Simulation summary

Calculations on Hf2ZrN in P4/nmm, tetragonal with PBEsol+SOC yield a density of states within about 0.2 eV of the Fermi level of 0.716 states/eV per atom.

With HISS+SOC, we obtain for In8Rh4Ni2SrBa in P2/m, monoclinic (using the BaSrIr2Rh4In8 cell parameters) a density of states within about 0.4 eV of the Fermi level of 0.414 states/eV per atom.

Calculations on a 2D sheet of ZnSnSe2 (+3.6% in-plane biaxial strain) with DFT-LDA yield a computed band gap of 0.76 eV.

With HSE06+D3, we obtain for α-CO in P213, cubic (-2.4% uniaxial deformation along [001]) a density of 1.049 g/cm³ and a mean distance to the nearest neighbour of 1.131 Å. Measurements on unstrained CO (α, P213) find a density of 1.028 g/cm³ (21 K).

With r2SCAN+rVV10, we obtain for VCr3Cu2S8 in R-3m, rhombohedral a density of states within about 0.4 eV of the Fermi level of 0.430 states/eV per atom, a spin polarisation near the Fermi level of 73.58 % and a largest spin moment on one atom of 2.818 μB.

With DFT (PBEsol), we obtain for a 2D sheet of InSiTe3 (-3% in-plane biaxial strain) a hole mass (harmonic mean over directions) of 0.240 m_e, an energy relative to the unstrained cell of 17.78 meV/atom and a mean in-plane stress, positive in tension of -2.360 N/m.

With r2SCAN+D3(BJ), we obtain for PbSrF6 in R-3, rhombohedral an electron effective mass of 0.73 m_e.

Calculations on ordered Mg0.5Zn0.5Pd in P4/mmm, tetragonal (P4/mmm atomic arrangement with 33% mixed pairs) with MS0 (remark: doubtful: it includes the strain energy of another functional's geometry) yield an energy relative to the Fm-3m order of 8.083 meV/atom.

Calculations on In3NiSc4 in P4/mmm, tetragonal (non-spin-polarized) with SCAN yield a computed band gap of 0.00 eV.

With PET-OMat-S (machine-learned potential), we obtain for rock-salt TaC (biaxially strained by -3.6% in the (111) plane) a volume of 10.7 Å³/atom. When unstrained TaC (Fm-3m) is measured, the volume is 11.04 Å³/atom (diffraction).

Calculations on Nb3Se2 in I4/mmm, tetragonal (+3% biaxial strain in (001), no Poisson relaxation) with SOGGA yield a density of states within about 0.2 eV of the Fermi level of 0.503 states/eV per atom.

Calculations on Nb4MoGa in P4/mcc (on the lattice of Hf4MoGa) with WC yield a density of states within about 0.4 eV of the Fermi level of 1.246 states/eV per atom.

With mBEEF, we obtain for CoInS2 in R-3m, rhombohedral (using the AuCoS2 cell parameters) a density of states within about 0.2 eV of the Fermi level of 0.218 states/eV per atom and a mean Fermi velocity of 4.857 10⁵ m/s.

With DFT (PBEsol), we obtain for In6AgCuNi4 in P2/m, monoclinic ([100] axis strained by +2.4%, remaining dimensions unchanged) a density of states within about 0.4 eV of the Fermi level of 0.464 states/eV per atom, an energy relative to the unstrained cell of 5.433 meV/atom and a uniaxial stress, positive in tension of 3.904 GPa.

With MACE-MPA-0 (machine-learned potential), we obtain for ZnPbMg2S4 in P3m1, trigonal an elastic constant C11 of 68.07 GPa, an elastic constant C12 of 36.23 GPa, an elastic constant C13 of 29.30 GPa, an elastic constant C33 of 86.76 GPa and an elastic constant C44 of -23.61 GPa.

Calculations on Cu5La in F-43m, cubic (using the LaAg5 cell parameters) with BEEF-vdW yield a density of states within about 0.2 eV of the Fermi level of 0.795 states/eV per atom.

Calculations on Bi4Ca4K2RbCs in I4mm, tetragonal with r2SCAN meta-GGA yield a formation energy of -0.89 eV/atom.

With DFT (PBEsol), we obtain for Ag3Li4 in I4/mmm, tetragonal (using the Mg4Ag3 cell parameters) a density of states within about 0.2 eV of the Fermi level of 0.331 states/eV per atom.

With HSE06 hybrid DFT, we obtain for RhGe4 in P3121, trigonal (remark: doubtful: the average over energy may be far from the value at the Fermi level itself, and can even change the other way) a density of states within about 0.4 eV of the Fermi level of 0.190 states/eV per atom.

With r2SCAN meta-GGA, we obtain for CsSiN in P4/nmm, tetragonal a volume of 33.3 Å³/atom.

With MACE-MPA-0 (machine-learned potential), we obtain for Sb2O3 in Pmmn (remark: doubtful: it includes the strain energy of another functional's geometry) an energy relative to the Pccn structure of 163.9 meV/atom.

With HSE06 hybrid DFT, we obtain for cubic TaScPb2O6 a computed smallest direct gap of 3.668 eV and a hole mass (harmonic mean over directions) of 0.464 m_e.

Calculations on Mg4Cd2Se3Te3 in P3m1, trigonal with r2SCAN meta-GGA yield a bulk modulus of 44 GPa.

With PET-MAD-S 1.6 (machine-learned potential), we obtain for TiHfAsSb in P63mc, hexagonal an elastic constant C44 of 98.20 GPa, a Poisson's ratio (Hill average) of 0.267, a longitudinal speed of sound in a polycrystal of 4.490 km/s, a transverse speed of sound in a polycrystal of 2.533 km/s and an elastic Debye temperature of 303.7 K.

With DFT (PBEsol), we obtain for Rb3CsP2Br10 in Pmm2, orthorhombic (P = 1.5 GPa) (remark: doubtful) an electron effective mass of 0.53 m_e.

Calculations on Ir4Ru5 in I4/mmm with r2SCAN meta-GGA yield a formation energy of 0.05 eV/atom.

With r2SCAN meta-GGA, we obtain for Bi2Hf in Pnma, orthorhombic a density of 12.45 g/cm³, a mean distance to the nearest neighbour of 3.049 Å, a lattice constant a of 7.743 Å, a lattice constant b of 4.162 Å, a lattice constant c of 9.876 Å and a mean distance from the Bi site to its first shell of neighbours of 3.191 Å.

With HSE06 hybrid DFT, we obtain for TiMnAu6 in C2/m a density of states within about 0.2 eV of the Fermi level of 0.256 states/eV per atom, a spin polarisation near the Fermi level of -10.21 % and a largest spin moment on one atom of 4.601 μB.

With PET-OMat-S (machine-learned potential), we obtain for PtSnNbS6 in R3, rhombohedral (remark: doubtful: it includes the strain energy of another functional's geometry) a formation energy of -0.49 eV/atom.

Calculations on AgHSe in Cc with r2SCAN meta-GGA (remark: doubtful: it relaxed to a cell whose proportions differ from the given one's by over 8%) yield an onset of strong absorption (10 per μm) of 2.299 eV, a reflectance at 589 nm of 23.72 %, a refractive index at 589 nm of 2.865, an extinction coefficient at 589 nm of 0.293, a refractive index at 193 nm of 2.107 and an extinction coefficient at 193 nm of 1.106.

Calculations on ZrPt7 in Fm-3m (+3% uniaxial strain along [111], other dimensions held) with r2SCAN meta-GGA (remark: doubtful) yield an energy relative to the unstrained cell of 15.09 meV/atom.

Calculations on Sn4C5 in C2/m with HSE06 hybrid DFT yield a computed band gap of 0.00 eV.